DFT results

Calculations on the palladium tin selenide PdSnSe$_4$ (space group No. 14) with DFT (PBEsol) yield a length of lattice vector a of 6.385 Å, a b-axis lattice constant of 6.331 Å, a c of 6.876 Å, a calculated density of 6.464 g/cm³, a mean nearest-neighbor separation of 2.530 Å and a β angle of the conventional unit cell of 91.00 degrees.
Calculations on Ca substituting for V in spinel MgV2O4 (space group Fd-3m) (12.5% Ca) with DFT (r2SCAN) (remark: not the ground state) yield a length of lattice vector a of 8.479 Å, a mean distance between the dopant and its 6 nearest neighbours of 2.242 Å and a ΔV/V (per-atom volumes) of 3.101 %.
Calculations on the gold cobalt sulfide AuCoS$_2$ (space group No. 166) with DFT (r2SCAN) yield a length of lattice vector a of 3.356 Å and a c of 20.69 Å.
With DFT (r2SCAN), we obtain for C15 NbCo2 (space group Fd-3m) a length of lattice vector a of 6.674 Å. When it is measured, a = 6.778 Å (293 K, X-ray powder diffraction with Si internal standard).